First-principles data

## orthorhombic ordered In0.25Al0.75Sb0.25As0.75 in Pmm2, orthorhombic
HSE06 results
volume per atom: 25.7 Å³ per atom

## tetragonal MgAg5P in P4/mmm, tetragonal
r2SCAN results
volume per atom: 18.0 Å³ per atom

## rock salt NbC in Fm-3m, cubic, +1.6% biaxial strain in the (110) plane
MACE-MPA-0 (machine-learned potential) results
volume per atom: 11.6 Å³ per atom
observed: unstrained NbC (Fm-3m): volume = 11.16 Å³/atom (diffraction)

## monoclinic C4H9N5 in C2/c, monoclinic, -0.5% biaxial strain in the (001) plane
PET-MAD-S 1.6+D3(BJ) (machine-learned potential) results
volume per atom: 8.5 Å³ per atom
observed: unstrained C4H9N5 (C2/c): volume = 8.69 Å³/atom (150 K, diffraction)